CsK2TlCl4 (space group P2/m), (001) in-plane biaxial strain of +0.8% | DFT (PBEsol) | energy relative to the unstrained cell 0.276 meV/atom | mean in-plane stress, positive in tension 0.166 GPa
WPtNi (space group I4mm) | MACE-MPA-0 (machine-learned potential) (remark: without LO-TO splitting) | top optical phonon 214 cm⁻¹
SrMgPtGe2 (space group I-4m2) | optB88-vdW | energy of formation -0.69 eV per atom
ScInN2 (space group P3m1), ε_[1-100] = -1.5%, uniaxial | r2SCAN meta-GGA | volume 15.0 Å³ per atom
Cu4Zn2Si2Se5S3 (space group P1), +2.25% [001]/[100] shear strain | r2SCAN meta-GGA | energy relative to the unstrained cell 0.908 meV/atom | shear stress 0.653 GPa
SrNbNO2 (space group P4mm) | HSE06 hybrid DFT | calculated smallest direct gap 3.513 eV [measured: SrNbNO2 (alloy, I4/mcm): band gap = 1.9 eV (optical absorption edge)]
NiCuSn4 (space group P4/mmm), +3.6% [110]/[001] shear strain | r2SCAN meta-GGA (remark: doubtful) | energy relative to the unstrained cell 2.142 meV/atom
YCu5Te (space group P4/mmm) | DFT (PBEsol) (remark: doubtful: two programs disagree under PBEsol) | volume 16.9 Å³ per atom
Zr3Hf3Ge2Si (space group P-62m) | DFT (PBEsol) | density of states within about 0.4 eV of the Fermi level 0.637 states/eV per atom | shear modulus (Hill average) 82.35 GPa | Young's modulus (Hill average) 206.1 GPa | elastic constant C11 252.0 GPa | elastic constant C12 81.07 GPa | elastic constant C13 95.86 GPa
Y2C (space group P63/mmc) | HSE06 hybrid DFT (remark: doubtful: it includes the strain energy of another functional's geometry) | energy of formation -0.39 eV per atom
MgSc3FeCo (space group I4/mmm) | r2SCAN meta-GGA (remark: doubtful: two programs disagree under PBEsol) | density of states within about 0.4 eV of the Fermi level 0.461 states/eV per atom
GaAl2P2Sb (space group I-4m2), ε_[001] = -1.2%, uniaxial | r2SCAN meta-GGA | volume 23.1 Å³ per atom
InB5P6 (space group R3) | SCAN | calculated smallest direct gap 1.899 eV
Pd2Cd5Cu (space group Cmmm), same cell size and shape as Pd2Cd5Au | HSE06 hybrid DFT | density of states within about 0.2 eV of the Fermi level 0.285 states/eV per atom
Mn3Pb (space group Cmcm) | r2SCAN meta-GGA | net moment 2.96 μB per atom
AgCuAl2Te4 (space group I-42m) | r2SCAN meta-GGA | volume 28.9 Å³ per atom
zinc-blende HgSe (space group F-43m), -1% biaxial strain in the (110) plane | HSE06 hybrid DFT | mean in-plane stress, positive in tension -0.723 GPa
Ta5W (space group P-3m1), at 4 gigapascals | r2SCAN meta-GGA | lattice constant a 4.608 Å | lattice constant c 5.646 Å | density 17.41 g/cm³ | mean distance to the nearest neighbour 2.809 Å | shortest distance from Ta to its first shell of neighbours 2.808 Å | longest distance from Ta to its first shell of neighbours 3.284 Å
Sc3Cu2Zn (space group P4/mmm) | r2SCAN meta-GGA | lattice constant a 3.268 Å | lattice constant c 9.808 Å | density 5.189 g/cm³ | mean distance to the nearest neighbour 2.813 Å
CoNiAl2 (space group Cm), on the lattice of PtNiAl2 | rev-vdW-DF2 | density of states within about 0.2 eV of the Fermi level 0.754 states/eV per atom | mean Fermi velocity 2.780 10⁵ m/s | spin polarisation near the Fermi level -19.22 % | largest spin moment on one atom 0.425 μB
Mg2HfO4 (space group Fd-3m), at 16 gigapascals | PET-MAD-S 1.6 (machine-learned potential) | mean lattice thermal conductivity at 300 K 24.99 W/(m K) | mean lattice thermal conductivity at 300 K with a single isotope of each element 25.55 W/(m K)
scandia (space group P6_3/mmc) | r2SCAN+D3(BJ) | volume 12.1 Å³ per atom [measured: Sc2O3 (Ia-3): volume = 11.92 Å³/atom (diffraction)]
Zr2SSeTe2 (space group P3m1), at 1.5 gigapascals | SOGGA11 | density of states within about 0.2 eV of the Fermi level 0.203 states/eV per atom
Ti3Zn2Ga (space group P4/mmm), (001) in-plane biaxial strain of -0.75% | DFT (PBEsol) | lowest optical phonon at the zone centre (negative if imaginary) 107.3 cm⁻¹
Mn3Mg2STe4 (space group R3m) | r2SCANh (remark: not the ground state) | largest spin moment on one atom 4.658 μB
MgTiPd2 (space group Immm) | PET-MAD-S 1.6 (machine-learned potential) | volume 15.7 Å³ per atom
HfMo3Ga2C2 (space group P3m1) | DFT (PBEsol) | density of states within about 0.2 eV of the Fermi level 0.451 states/eV per atom | shear modulus (Hill average) 110.5 GPa | Young's modulus (Hill average) 279.0 GPa | elastic constant C11 325.4 GPa | elastic constant C12 110.0 GPa | elastic constant C13 149.2 GPa
ditungsten boride (space group I4/mcm) | HSE06 hybrid DFT | volume 12.2 Å³ per atom [measured: volume = 12.26 Å³/atom (diffraction)]
Nb2SnS3Se3 (space group P3m1) | r2SCAN+D3(BJ) | density 5.385 g/cm³ | mean distance to the nearest neighbour 2.559 Å | lattice constant a 3.534 Å | lattice constant c 18.18 Å | mean distance from the Nb site to its 6 nearest neighbours 2.581 Å
LiSmS2 (space group R-3m) | DFT (PBEsol) | calculated band gap 0.00 eV
Sr2Ca2IBr7 (space group Cm) | r2SCAN+D3(BJ) | density 3.607 g/cm³ | mean distance to the nearest neighbour 2.951 Å | lattice constant a 12.85 Å | lattice constant b 8.816 Å | lattice constant c 9.946 Å | β of the conventional cell 129.7 °
Hf2NbIn (space group P4/mmm) | DFT-LDA (remark: doubtful) | mean Fermi velocity 3.786 10⁵ m/s